First-principles data

formula & space group & system & expt. & method & remark & result \\
\hline
W₃Pt₂ & P6₃/mmc & - & - & LDA & - & electronic density of states near the Fermi level (within about 0.2 eV) 1.199 states/eV per atom \\
C14H4S12 & P-1 & +1% uniaxial strain along [010] & - & HSE06+D3 & - & calculated electronic band gap 2.14 eV \\
K₂In₂S₃Te & C2 & (010) biaxial strain, ε = +1% & - & HSE06 & - & longest Te–X distance (X = first-shell neighbor) 2.805 Å; lattice strain Δd/d_0 of the (010) planes -0.748 % \\
RhCu₃ & I4/mmm & strained +1.2% in shear between [100] and [001] & - & r²SCAN & - & mean nearest-neighbour distance 2.555 Å; shortest Cu–neighbor distance in the first coordination shell 2.553 Å; longest Cu–X distance (X = first-shell neighbor) 2.614 Å \\
Co4CuSe8 & F-43m & -1% biaxial strain in the (111) plane & - & r²SCAN & - & V/N 18.4 A^3/atom \\
NbPt₃ & Pm3̄m & - & - & PBEsol+D3(BJ) & - & compression modulus 304 GPa \\
Rb₂AgLuF₆ & Fm3̄m & - & - & GGA-PBEsol & doubtful & hole conductivity effective mass (directional harmonic mean) 1.969 m₀ \\
La2Pd3CuIn4 & P-4m2 & - & - & PBEsol+SOC & - & electronic density of states near the Fermi level (within about 0.2 eV) 0.690 states/eV per atom \\
Cd₃PbSeTe₃ & P3m1 & - & - & PET-OMat-S (machine-learned potential) & without LO-TO splitting & highest Γ-point phonon frequency 159 cm-1 \\
Ta₃Mo₄ & I4/mmm & - & - & rSCAN & - & electronic density of states near the Fermi level (within about 0.2 eV) 0.506 states/eV per atom \\
NiS₂ (nickel disulphide) & P3̄m1 & - & - & BEEF-vdW & - & electronic density of states near the Fermi level (within about 0.2 eV) 0.433 states/eV per atom; Fermi velocity averaged over the Fermi surface 3.603 10⁵ m/s; VRH shear modulus G 23.59 GPa; isotropic Young's modulus in the Voigt–Reuss–Hill (VRH) scheme 60.05 GPa; elastic constant C11 168.9 GPa; elastic constant C12 55.55 GPa \\
HfZr₂VN₄ & C2 & FM & - & HISS & - & calculated electronic band gap 0.00 eV \\
rhombohedral S & R-3 & at 1 GPa & S (R-3) at ambient pressure: volume = 23.56 Å³/atom (183 K, diffraction) & PET-OMAD-S+D3(BJ) (machine-learned potential) & - & V/N 19.1 A^3/atom \\
Cu3Au-type ZrIr₃ & - & - & - & OFR2 & - & electronic density of states near the Fermi level (within about 0.2 eV) 0.693 states/eV per atom; Fermi velocity averaged over the Fermi surface 5.139 10⁵ m/s \\
Pt4NiCuGa2 & P4/mmm & - & - & HSE06 & - & lowest optical phonon frequency at Γ (imaginary shown as negative) -28.79 cm-1 \\
AcOH & R3̄m & - & - & GGA-PBEsol & - & V/N 17.2 A^3/atom \\
Co₃RuNi₄ & P4/mmm & - & - & MACE-MPA-0 (machine-learned potential) & without LO-TO splitting & highest Γ-point phonon frequency 242 cm-1 \\
CdZnSeTe & P4/nmm & - & - & HLE17 & - & electronic density of states near the Fermi level (within about 0.2 eV) 0.247 states/eV per atom \\
Cd₂Hg₂SSe₃ & P3m1 & - & - & Stillinger-Weber (force field) & - & lowest optical phonon frequency at Γ (imaginary shown as negative) 37.27 cm-1 \\
Ba3SiSe & Imma & - & - & r²SCAN & - & m_e* 0.43 m₀ \\
V₅Se₄ & I4/m & (001) biaxial strain, ε = +0.75% & - & r²SCAN & doubtful: the average over energy may be far from the value at the Fermi level itself, and can even change the other way & electronic density of states near the Fermi level (within about 0.2 eV) 0.690 states/eV per atom \\
Ca₂HfO₄ & I4/mmm & - & - & TASK & - & hole conductivity effective mass (directional harmonic mean) 1.439 m₀ \\
Ta₂Co & I4/mcm & (110) biaxial strain, ε = -2% & - & GGA-PBEsol & - & total energy per atom referenced to zero strain 13.07 meV per atom; average in-plane stress (tensile positive) -7.014 GPa \\
Ag3AuHg2O8 & P-1 & +1% uniaxial strain along [100] & - & LDA & - & calculated electronic band gap 0.68 eV \\